Simulation summary

compound; space group; system; experiment; functional; remark; computed Eg [eV]
monoclinic Sr₃Al₂As₃P; C2, no. 5; -; -; HISS; -; 2.14
triclinic Ag₄Zn₂Si₂Se₃S₅; P1, no. 1; uniaxial ε_[100] = +4.5%, ε⊥ = 0; -; DFT-HSE06; -; 2.33
tetragonal Mg₄SSe₂Te; P4̄m2, no. 115; +1.6% strain applied along the [110] axis; -; r2SCAN0; -; 3.82
hexagonal HfMoN₂; P6̄m2, no. 187; -; -; BEEF-vdW; -; 0.00
ZnAl2Se4; P-42m; -; ZnAl2Se4 (I-4): band gap = 3.52 eV (at 13 K, by optical spectroscopy, on a single crystal); evGW0@PBEsol; -; 3.46
2H-WTe2; P63/mmc; -; WTe2 (1T' monolayer, Pmn21): band gap = 0.06 eV (monolayer, film, ARPES); DFT-HSE06; -; 1.26
orthorhombic PbCdSn₂Se₄; Pmmm, no. 47; -; -; B3PW91; doubtful; 0.43
orthorhombic P₂SSe₂; Immm, no. 71; -; -; DFT-PBEsol; -; 0.00
monoclinic Cd₄SnGeO₈; C2/m, no. 12; +1% biaxial strain parallel to (010); -; DFT-HSE06; -; 1.83
tetragonal Al₃PAs₂; I4̄m2, no. 119; P = 3 GPa; -; DFT-HSE06; -; 2.07
In2AsN; P4/mmm; at 8 GPa; -; TASK; -; 0.00
tetragonal magnesium telluride; P4/nmm, no. 129; -; MgTe (phase not stated): band gap = 3.5 eV (approximate); DD-r2SCANH; -; 3.12
trigonal CaCo₂O₆; P3̄1m, no. 162; uniaxial ε_[112̄0] = +2.25%, ε⊥ = 0; -; DFT-PBEsol; -; 0.00
ZrHf2SSe5; P3m1; -; -; HISS; -; 1.32
cubic Ba₂CrNbS₆; Fm3̄m, no. 225; -; -; rev-vdW-DF2; not the ground state; 0.00
trigonal diindium selenide; P3̄m1, no. 164; -1% biaxial strain parallel to (112̄0); -; r2SCAN+rVV10; -; 0.00